DFT results

When CsInCl4 in P4_2/nmc, tetragonal is calculated with GGA-PBEsol, the volume per atom is 37.7 Å^3/atom.

When Si0.5Ge0.5 (diamond-type random alloy, Fd-3m) is measured, the highest zone-centre phonon is 490 cm⁻¹ (film, 300 K, Raman scattering). We ran GGA-PBEsol on SiGe in Pm (-2% uniaxial strain along [001]) (remark: without LO-TO splitting) and found that its highest phonon wavenumber at q = 0 (without LO–TO splitting) is 479 cm⁻¹.